Calculated properties

Task: estimate the r²SCAN+rVV10+SOC result for CaBi2S4 in R-3m.
Answer: electron effective mass 0.31 m_e

Q: What does LDA give for MgAuGaSe3 in Cm, No. 8?
A: The density of states within about 0.2 eV of the Fermi level is 0.042 states/eV per atom.

Q: What does HSE06 give for CaLa2Zn in P4/mmm (+1.6% biaxial strain in the (100) plane)?
A: The computed band gap is 0.00 eV.

Q: What does HSE06 give for TiS2 in C2/m, No. 12?
A: The computed smallest direct gap is 0.908 eV.

Task: estimate the optPBE-vdW result for TaS2 in Cm, No. 8.
Answer: density of states within about 0.4 eV of the Fermi level 0.646 states/eV per atom

Task: estimate the HSE06 result for Cr4N in Cmmm, No. 65.
Answer: volume 10.1 Å³/atom

Task: estimate the HSE06 result for Sc3InGaN5 in Imm2, No. 44.
Answer: volume 11.2 Å³/atom

Task: estimate the r2SCAN result for Mg4PtZnGe2 in P-6m2, No. 187.
Answer: density of states within about 0.2 eV of the Fermi level 0.375 states/eV per atom

Task: estimate the MACE-MPA-0 (machine-learned potential) result for LiOsF6 in P312, No. 149 (remark: without LO-TO splitting).
Answer: highest zone-center phonon 636 cm-1

Task: estimate the PBEsol result for Ba3Sc2ZrO9 in P-3m1, No. 164 (+4.5% equibiaxial strain in (11-20)).
Answer: density of states within about 0.4 eV of the Fermi level 0.792 states/eV per atom, energy relative to the unstrained cell 38.96 meV/atom and mean in-plane stress, positive in tension 8.847 GPa

Task: estimate the SCAN result for TaW2Mo2C5 in P3m1, No. 156.
Answer: formation energy -0.15 eV/atom

Q: What does PBEsol give for Ca3SrO4 in Cmmm, No. 65 (remark: without LO-TO splitting)?
A: The highest zone-center phonon is 480 cm-1.

Q: What does DD-r²SCANH+SOC give for BaPbHfZrO6 in Cm?
A: The computed band gap is 5.15 eV.

Q: What does HSE06 give for thortveitite (Sc2Si2O7) (-1.5% equibiaxial strain in (100))?
A: The volume is 11.3 Å³/atom.
When unstrained Sc2Si2O7 (C2/m) is measured, the volume is 11.47 Å³/atom (diffraction).

Task: estimate the LDA result for V2Re in P-3m1, No. 164.
Answer: volume 13.1 Å³/atom

Task: estimate the HSE06 result for Ga2Se2Te in I41md, No. 109 (-3% equibiaxial strain in (110)) (remark: without LO-TO splitting).
Answer: highest zone-center phonon 292 cm-1

Task: estimate the r2SCAN result for ScZrP2 in R-3m, No. 166.
Answer: resistivity times mean free path, ρλ (in the basal plane) 12.71 10⁻¹⁶ Ω m² and resistivity times mean free path, ρλ (along c) 13.90 10⁻¹⁶ Ω m²

Q: What does PET-MAD-S 1.6 (machine-learned potential) give for SnPb4Ge5 in R3m?
A: The formation energy is 0.19 eV/atom.

Task: estimate the SevenNet-0+D3(BJ) (machine-learned potential) result for TaNbO2Br4I2 in Cm, No. 8 (uniaxially strained by +0.8% along [001]).
Answer: volume 27.4 Å³/atom

Q: What does PBEsol give for Li2CdSnTeSe3 in Cm, No. 8?
A: The shear modulus (Hill average) is 12.12 GPa, the Young's modulus (Hill average) is 32.32 GPa, the highest zone-centre vibration of the computed cell is 360.5 cm⁻¹, the energy of mixing from Li2CdSnTe4 and Li2CdSnSe4 in the I-42m structure is 4.059 meV/atom, the Poisson's ratio (Hill average) is 0.334 and the longitudinal speed of sound in a polycrystal is 3.218 km/s.

Task: estimate the MACE-MPA-0 (machine-learned potential) result for Cu6Se3S in R3, No. 146.
Answer: shear modulus (Hill average) 20.28 GPa, Young's modulus (Hill average) 54.17 GPa, highest zone-centre vibration of the computed cell 240.9 cm⁻¹, energy of mixing from Cu3S2 and Cu3Se2 in the R32 structure 3.148 meV/atom, Poisson's ratio (Hill average) 0.335 and longitudinal speed of sound in a polycrystal 3.593 km/s

Q: What does PBEsol give for KRbAg2O4 in Amm2, No. 38 (under 5 GPa)?
A: The computed smallest direct gap is 1.318 eV.

Q: What does PBEsol give for InAsO4 in I41/a?
A: The static dielectric constant is 16.7.

Q: What does r2SCAN give for HfZrB4 in Pmmm, No. 47?
A: The bulk modulus is 252 GPa.